Computed values

| formula | space group | case | functional | remark | calculated band gap [eV] | lab value |
|---|---|---|---|---|---|---|
| Mg2Au3Ag2Hg2 intermetallic | Cm, No. 8 | - | PBEsol | - | 0.00 | - |
| Ta2AgPd3Cu2 intermetallic | I4/mmm, No. 139 | - | r²SCAN | - | 0.00 | - |
| Co2ZnSn4 intermetallic | R-3m, No. 166 | - | r2SCAN+rVV10 | - | 0.00 | - |
| Hf3S5Te | R3, No. 146 | - | CAM-B3LYP | - | 4.07 | - |
| Hf2MnIr intermetallic | P4/mmm, No. 123 | (110) surface, slab thickness = 11.2 Å | LDA | - | 0.00 | - |
| Ag2Sn3Se8 (silver tin selenide) | C2/m, No. 12 | (100) surface, slab thickness = 12.5 Å | r2SCAN+rVV10 | - | 0.00 | - |
| Cu2O (copper oxide) | P4_32_12, No. 96 | (100) surface, slab thickness = 3.7 Å | HSE06 | doubtful: a label or description may not fit the structure that was computed | 1.41 | bulk Cu2O (Pn-3m): band gap 2.1 eV (298 K) |
| Mg2Pd3Sb (magnesium palladium antimonide) | P-3m1, No. 164 | - | HSEsol+SOC | - | 0.00 | - |
| Ta4Nb5Rh intermetallic | P4/mmm, No. 123 | (101) surface, slab thickness = 9.6 Å | HISS | - | 0.00 | - |
| Ti3Co2 intermetallic | P4/mmm, No. 123 | (110) surface, slab thickness = 6.2 Å | r2SCAN+rVV10 | doubtful | 0.00 | - |
| PdNi4 | - | (110) film, about 9 Å thick ({100} on the underlying cubic axes), with Pt for the outermost Pd | HSE06 | - | 0.00 | - |
| Mg2Rh2Si (magnesium rhodium silicide) | P4/mbm, No. 127 | - | OFR2 | - | 0.00 | - |
| YSc2Pd4In intermetallic | R-3m, No. 166 | (10-10) surface, slab thickness = 6.7 Å | HSE06 | - | 0.00 | - |
| Pt3Pd2Zn4 | P-3m1 | (11-20) surface, 4.3 Å film | r2SCAN+D3(BJ)-ATM | - | 0.00 | - |
| Sc4Rh2CoPd intermetallic | R-3m, No. 166 | (10-10) surface, slab thickness = 5.2 Å | HISS | - | 0.00 | - |
| Fe4CoPd2Ni | P4mm | (110) surface, 3.7 Å film | PBEsol | - | 0.00 | - |
| Ni2PtF8 (nickel platinum fluoride) | - | (001)-oriented slab, ~8 Å thick, indexed on the ordered crystal's axes, outermost F replaced by Br | r²SCAN | - | 1.61 | - |
| Cd5ZnO6 (cadmium zinc oxide) | C2/m, No. 12 | (010) surface, slab thickness = 14.7 Å | optPBE-vdW | - | 0.00 | Cd5ZnO6 (alloy, Fm-3m): optical gap 2.88 eV (film, optical absorption) |
| Zr2N (zirconium nitride) | I4_1/amd, No. 141 | (001) surface, slab thickness = 7.1 Å | HSE06 | - | 0.00 | - |
| Fe2P2O7 | P2_1/c, No. 14 | - | PBEsol | doubtful: the gap is so narrow that the bands may be crossed or inverted | 0.07 | - |
| Ir2PtGe4 (iridium platinum germanide) | C2/m, No. 12 | (001) surface, slab thickness = 11.3 Å | PBEsol | - | 0.00 | - |
| SrPd2Sb (strontium palladium antimonide) | Pmmn, No. 59 | - | HSE06 | - | 0.00 | - |
| Al3BNP3 | P1 | - | HSE12s | - | 0.93 | - |
| Ta5Te2 | I4/mmm | - | HSE06+D3(BJ) | - | 0.00 | - |